CaAu2Si2 [I4/mmm]
functional: PET-MAD-S 1.6 (machine-learned potential)
volume: 19 Å³/atom
measured: volume = 18.70 Å³/atom (diffraction)

Si₃GeSn₂ [P3m1]
functional: DFT-PBEsol
density of states within about 0.4 eV of the Fermi level: 0.177 states/eV per atom

magnesium gallate (MgGa₂O₄) [Pnma], +2.25% [100]/[010] shear strain
functional: M05
calculated band gap: 5.7 eV

MnIr₄Ge₆ [I4̄2m]
functional: DFT-PBEsol
remark: not the ground state; without LO-TO splitting
highest zone-center phonon frequency: 313 cm-1

Cu2In2O2SSe [P4mm], on the lattice of Cu2Bi2O2SSe
functional: DFT (LDA)
density of states within about 0.2 eV of the Fermi level: 0.317 states/eV per atom

Rb₂CdGeSe₄ [I4̄], +3% [100]/[001] shear strain
functional: DFT-HSE06
mean electron effective mass: 0.31 m_e

Mg₅Zn [Pmma]
functional: optPBE-vdW
calculated band gap: 0.0 eV

VCrIr₆ [P4/mmm]
functional: DFT-PBEsol
lowest optical phonon at the zone centre (negative if imaginary): 107.7 cm⁻¹

V₄ZnC₂As [P6̄m2], ε_[112̄0] = -0.75%, uniaxial
functional: DFT-PBEsol
density of states within about 0.2 eV of the Fermi level: 0.526 states/eV per atom
energy relative to the unstrained cell: 0.584 meV/atom
uniaxial stress, positive in tension: -2.197 GPa

In₈As₇Sb [R3]
functional: DFT-PBEsol
volume: 26 Å³/atom

CrInAl₂ [I4/mmm]
functional: DFT-PBEsol
volume: 16 Å³/atom

Cu₂HgSiSeTe₃ [Cm]
functional: DFT-r2SCAN
formation energy: -0.2 eV/atom

Ag₄CuAuV₂Te₈ [I4̄m2]
functional: DFT (LDA)
calculated smallest direct gap: 0.378 eV

MoRu₅ [Cmmm], -2% equibiaxial strain in (001)
functional: DFT-r2SCAN
lattice constant a: 3.736 Å
lattice constant b: 11.28 Å
lattice constant c: 3.896 Å
density: 12.16 g/cm³
mean distance to the nearest neighbour: 2.636 Å
shortest distance from Ru to its first shell of neighbours: 2.620 Å

Ca₂PdGa₃Al₄ [P4̄m2]
functional: WC
calculated band gap: 0.0 eV

Sc6Zn7 [R-3m]
functional: TASK
density of states within about 0.4 eV of the Fermi level: 0.795 states/eV per atom

MnBO₃ [R3̄c]
functional: DFT (LDA)
formation energy: -2.3 eV/atom

mercuric chloride (HgCl₂) [Fm3̄m]
functional: r²SCAN+D3(BJ)
remark: doubtful: two programs disagree under rev-vdW-DF2
energy relative to the Pnma structure: 229.2 meV/atom

Zn₄TaNbO₉ [P3c1]
functional: DFT-HSE06
calculated smallest direct gap: 4.538 eV

Nb4CrMoB4 [P4/m], on the lattice of Nb4CrCuB4
functional: DFT-PBEsol
bulk modulus: 316 GPa

Sr2GaTe4 [P21/m]
functional: DFT-r2SCAN
remark: doubtful: the result may have an error that comes from the set-up or the analysis
mean distance from the Sr site to its first shell of neighbours: 3.560 Å

MgReF₆ [R3̄], at a pressure of 10 GPa
functional: DFT-r2SCAN
net magnetic moment: 0.4 μB/atom

CuNi₅Al₂ [I4/mmm]
functional: EAM (force field)
remark: without LO-TO splitting
highest zone-center phonon frequency: 341 cm-1

Fe₃Zn [I4/mmm]
functional: DFT-PBEsol
calculated band gap: 0.0 eV